Simulation summary

- SnMoS₂Se₂ (P3m1, trigonal): rev-vdW-DF2 lattice constant a 3.551 Å, lattice constant c 12.00 Å, density 5.536 g/cm³, mean distance to the nearest neighbour 2.552 Å
- TiNi₄Al (F4̄3m, cubic): r2SCAN+rVV10 density of states within about 0.2 eV of the Fermi level 0.793 states/eV per atom
- ordered W₀.₅Mo₀.₅O₃ (P4/mmm, tetragonal), at 15 GPa: PBEsol lattice constant a 3.722 Å, lattice constant c 7.443 Å, density 6.052 g/cm³, mean distance to the nearest neighbour 1.859 Å, shortest distance from Mo to its first shell of neighbours 1.854 Å, longest distance from Mo to its first shell of neighbours 1.861 Å
- LuCrB4 (Pbam): PBE largest spin moment on one atom 0.950 μB
- DyTaO4 (P2/c), -1% uniaxial strain along [010]: PBEsol (remark: not the ground state) largest spin moment on one atom 4.843 μB, uniaxial stress, positive in tension -1.559 GPa
- Heusler VCo₂Sn: PET-OMat-S (machine-learned potential) volume 13.6 Å³ per atom [expt.: volume = 13.46 Å³/atom (diffraction)]
- In₂ScAlN₄ (I4̄2m, tetragonal): PBE volume 14.1 Å³ per atom
- Ga₆PN₅ (P31m, trigonal): PET-OMAD-S (machine-learned potential) bulk modulus 155 GPa
- γ-Nb₄N₃ (I4/mmm, tetragonal), shear strain of +2.4% between the [110] and [001] directions: PBE density of states within about 0.2 eV of the Fermi level 0.404 states/eV per atom, energy relative to the unstrained cell 2.090 meV/atom, shear stress 2.332 GPa
- Sr₂HfZrO₆ (Pmm2, orthorhombic): PBEsol (remark: doubtful) hole mass (harmonic mean over directions) 1.367 m_e
- Nb₅Cu₄Si₄ (I4/m, tetragonal), ε_biax = +0.5% in the (001) plane: PBE volume 14.6 Å³ per atom [expt.: unstrained Nb5Cu4Si4 (I4/m): volume = 14.38 Å³/atom (diffraction)]
- Li₂AgCl₃ (Immm, orthorhombic), (100)-plane biaxial strain: +2.4%, cell clamped out of plane: PBEsol (remark: without LO-TO splitting) highest zone-center phonon frequency 257 cm⁻¹
- zinc blende cadmium(II) selenide (F4̄3m, cubic): r²SCAN Poisson's ratio (Hill average) 0.366, longitudinal speed of sound in a polycrystal 3.628 km/s, transverse speed of sound in a polycrystal 1.666 km/s, elastic Debye temperature 182.5 K [expt.: CdSe (P63mc): Poisson's ratio = 0.37, longitudinal speed of sound = 3.63 km/s, transverse speed of sound = 1.54 km/s (single crystal, 300 K, piezoelectrically active shear mode), Debye temperature = 182 K]
- PbSi₅ (P3m1, trigonal), uniaxial strain ∥ [0001]: +2.4%: MACE-MPA-0 (machine-learned potential) volume 23.7 Å³ per atom
- Te₂MoO₉ (P3̄m1, trigonal): PBEsol volume 13.5 Å³ per atom
- wurtzite indium(III) phosphide (P6₃mc, hexagonal), uniaxial strain ∥ [0001]: -1%: r²SCAN mean transverse strain 0.223 %
- VSnS4 (Imma): PBE density 3.738 g/cm³, mean distance to the nearest neighbour 2.424 Å, lattice constant a 6.643 Å, lattice constant b 7.659 Å, lattice constant c 10.40 Å, mean distance from the V site to its 6 nearest neighbours 2.387 Å
- KNbWO₆ (Imma, orthorhombic): r²SCAN formation energy -2.58 eV per atom
- ordered Mg₀.₅Cd₀.₅ (P3m1, trigonal), ε_biax = +1.5% in the (0001) plane: PBE mean in-plane stress, positive in tension 0.977 GPa
- double perovskite Ba2NiMoO6 (Fm-3m): LAK net magnetic moment 0.20 μB per atom
- NbMn (R3̄m, rhombohedral), shear strain of +1.5% between the [11̄00] and [0001] directions: PBE density of states within about 0.2 eV of the Fermi level 0.997 states/eV per atom, mean Fermi velocity 4.460 10⁵ m/s, energy relative to the unstrained cell 0.156 meV/atom, shear stress 0.233 GPa
- InAlPSb (Pmm2, orthorhombic): revTPSS density of states within about 0.2 eV of the Fermi level 0.362 states/eV per atom, mean Fermi velocity 9.483 10⁵ m/s
- GeSi₂O₆ (C2, monoclinic), uniaxial strain ∥ [001]: -1%: PBE longest distance from Ge to its first shell of neighbours 1.756 Å, mean transverse strain 0.228 %
- Ag₂CuTi (P4/mmm, tetragonal), at 16 GPa: AM05 net magnetic moment 0.39 μB per atom
- Hf2VN3 (Immm), spins ferromagnetic: HSEsol calculated band gap 0.00 eV
- Ca₂Ag₃Ga₃ (Pm, monoclinic), (010)-plane biaxial strain: +3%, cell clamped out of plane: vdW-DF2 density of states within about 0.2 eV of the Fermi level 0.507 states/eV per atom
- TiSTe, sheet, +2% uniaxial strain along a shortest lattice vector: PBE (remark: doubtful) density of states within about 0.2 eV of the Fermi level 0.328 states/eV per atom
- YMnSi (P4/nmm, tetragonal): PBEsol formation energy -0.62 eV per atom
- wurtzite Si₀.₅Ge₀.₅ (P6₃mc, hexagonal): PBE formation energy 0.04 eV per atom
- zinc difluoride (ZnF₂) (Pbcn, orthorhombic): revPBE+D3(BJ) volume 11.9 Å³ per atom [expt.: ZnF2 (P42/mnm): volume = 11.55 Å³/atom (diffraction)]
- NaBiO3 (R3c): r²SCAN shear modulus (Hill average) 63.49 GPa, Young's modulus (Hill average) 159.4 GPa, elastic constant C11 196.8 GPa, elastic constant C12 65.07 GPa, elastic constant C13 73.72 GPa
- AgBaF3 (Pm-3m): SevenNet-0 (machine-learned potential) volume 19.0 Å³ per atom